According to GGA-PBEsol, a (001)-oriented cobalt tantalate surface (No. 136) (slab thickness = 18.0 Å) has a net magnetic moment μ of 0.3 Bohr magnetons per atom.
According to GGA-PBEsol, a neutral Al-on-N antisite (AlN) in H-phase Ti2AlN (supercell of 32 atoms) has an average outward breathing displacement of the defect's nearest neighbours of 0.225 Å and a maximum displacement of a host atom from its unrelaxed position of 0.225 Å.
According to PBE+D3(BJ), a neutral Ge-on-Sn antisite (GeSn) (site 2 of 2) in Sn3GeO8 (No. 10) (24 atoms per supercell, pure elements as reference) has a formation energy E_f of 0.4 eV.
According to SevenNet-l3i5 (machine-learned potential), CaPbGe (No. 216) has a V/N of 30 Å³ per atom.
At the r²SCAN level, a (111)-oriented cesium hexachlorogermanate surface (No. 225) (slab thickness = 17.7 Å) shows an ionization energy of 6.9 eV.
At the GGA-PBE level, a neutral O interstitial (O(i)) in Zr2CN (No. 166) (supercell of 28 atoms) shows a DOS near E_F (about ±0.4 eV) of 0.209 states/eV per atom.
At the GGA-PBEsol level, Be3CdO4 (No. 6) shows a lattice parameter a of 4.562 Å, a b of 2.819 Å and a unit-cell parameter c of 5.893 Å.
According to HSE06@PBE, a sheet of MoSSe (Pnma) (4 layers) has a conduction band minimum below the vacuum level of 3.8 eV.
According to GGA-PBEsol, a (001)-oriented C49-titanium disilicide surface (slab thickness = 7.2 Å) has a workfunction of 4.3 eV. Measurements on TiSi2 (Fddd) find a work function of 3.95 eV.
At the r²SCAN level, a (0001)-oriented 4H-germanium surface (slab thickness 13.2 Å, H-passivated) shows a conduction band minimum below the vacuum level of 4.0 eV.
According to MACE-MPA-0 (machine-learned potential), PtNiGeSi (No. 26) (remark: without LO-TO splitting) has a highest-frequency Γ mode without LO–TO splitting of 357 cm⁻¹.
At the PET-OMat-S+D3(BJ) (machine-learned potential) level, Ga5Sb4As (No. 82) shows a ΔH_f of -0.1 eV per atom.
According to PBE0, the neutral Cd vacancy (VCd) in cubic spinel cadmium indate (supercell of 28 atoms) (remark: doubtful) has a computed largest energy gap near the Fermi level of 2.122 eV.
According to MACE-MPA-0 (machine-learned potential), Y3In2N5 (No. 71) has a compression modulus of 153 GPa.
According to RPBE, Ga-site Sn (SnGa) in CaGa (No. 63) (25% Sn-doped) has a DOS near E_F (about ±0.4 eV) of 0.543 states/eV per atom.
According to LDA, SbInSe2Te (No. 8) (remark: doubtful) has a DOS near E_F (about ±0.4 eV) of 0.224 states/eV per atom.
According to SevenNet-l3i5 (machine-learned potential), Sn-site In (InSn) (site 2 of 2) in SnGe2 (No. 156) (1-in-8 replacement) has a ΔE_sub of 0.2 eV.
According to GGA-PBEsol, TaWN2 (No. 187) has a lattice parameter a of 2.885 Å, a unit-cell parameter c of 5.739 Å, a mass density of 15.77 g cm⁻³, an average nearest-neighbor distance ⟨d_NN⟩ of 2.191 Å and a minimum atomic pair distance r_min of 2.184 Å.
At the LDA level, a (11-20)-oriented InAlPAs surface (No. 160) (slab thickness = 4.1 Å) shows an average nearest-neighbor distance ⟨d_NN⟩ of 2.371 Å, a slab thickness d between the centres of the outermost atoms of 2.531 Å and a minimum atomic pair distance r_min of 2.317 Å.
At the LDA level, a (001)-oriented Pb3Se2Te surface (No. 71) (slab thickness = 13.2 Å) shows a conduction band minimum below the vacuum level of 4.1 eV.
At the HSE06@PBE level, a (10-10)-oriented wurtzite gallium(III) phosphide surface (No. 186) (slab thickness = 6.6 Å) shows a computed band gap of 2.1 eV. Measurements on GaP (P63mc) find a band gap of 2.19 eV (nanostructure, film, 10 K, photoluminescence excitation).
At the r²SCAN level, Cd-site Ga (GaCd) in HgCdSTe (No. 115) (25% Ga-doped) shows a lattice parameter a of 4.408 Å, a unit-cell parameter c of 12.37 Å, an average distance from the impurity site to the 4 nearest atoms of 2.497 Å and a change in cell volume per atom of -0.824 %.
At the GGA-PBE level, Si-site Mg (MgSi) (site 4 of 4) in SnSi4 (No. 12) (1-in-24 replacement) shows a lattice parameter a of 7.021 Å, a b of 4.058 Å, a unit-cell parameter c of 16.72 Å, an average distance from the impurity site to the 4 nearest atoms of 2.632 Å and a change in cell volume per atom of 1.475 %.
At the GGA-PBEsol level, a (001)-oriented MoAlB MAB phase surface (slab thickness = 10.8 Å) shows a workfunction of 4.4 eV.